DFT results

Crystal, Space group, System, Method, Remark, Result, expt.
MgZnSSe, R3m, under 1 GPa pressure, HISS, -, calculated minimum vertical band gap 3.238 eV, -
Sc2GaN3, Pmmm, on the lattice of Sc2InN3, LAK, -, calculated minimum vertical band gap 1.227 eV, -
Ga2Te5, I4/m, -, r²SCAN+D4, -, calculated minimum vertical band gap 1.359 eV, "Ga2Te5 (I4/m): smallest direct gap 1.36 eV (film, optical absorption corrected for scattering)"
CsBr, R3m, -, HSE06, -, calculated minimum vertical band gap 5.215 eV, "CsBr (CsCl type, Pm-3m): band gap 7.3 eV (mostly low-temperature values)"
In2Al3P4As, R3m, -, LDA, -, calculated minimum vertical band gap 0.810 eV, -
h-BN, P63/mmc, -, r²SCAN+rVV10, -, calculated minimum vertical band gap 5.176 eV, "BN (hexagonal (h-BN), P63/mmc): smallest direct gap 6.4 eV (film, 300 K, photocurrent spectroscopy)"
CH3Cl, Cmc21, under 6 GPa pressure, rVV10, -, calculated minimum vertical band gap 5.640 eV, -
Na3LiSr2O4, Cm, "+2% equibiaxial strain in (100), other strain components zero", RS-DDH, -, calculated minimum vertical band gap 5.456 eV, -
Ca2MgSe3, P-3m1, with the lattice vectors of Ca2MgS3, GW (G0W0 from LDA), -, calculated minimum vertical band gap 4.199 eV, -
NaLiBe2Sb2, P-3m1, -, HSE06, -, calculated minimum vertical band gap 2.104 eV, -
GaAl3P2As2, Amm2, under 6 GPa pressure, revM06, -, calculated minimum vertical band gap 3.368 eV, -
stannite-type Cu2CdSiTe4, -, "-3% [100] uniaxial strain, lateral dimensions fixed", LDA, -, calculated minimum vertical band gap 0.336 eV, -
Cd2ZnSeTe2, P3m1, -, WC, -, calculated minimum vertical band gap 0.307 eV, -
alpha-WSnO4, -, biaxially strained by +0.75% in the (100) plane, r2SCAN, doubtful: two programs disagree under PBEsol, calculated minimum vertical band gap 1.618 eV, "unstrained WSnO4 (β, cubic, P213): band gap 2.6 eV"
In4NP3, P3m1, -, B1WC, "doubtful: the k-mesh, or the interpolation on it, may be too coarse", calculated minimum vertical band gap 0.345 eV, -
NaSr2AsO, P4/mmm, -, HSE12s, -, calculated minimum vertical band gap 1.160 eV; m_h* (harmonic average over directions) 0.235 m_0, -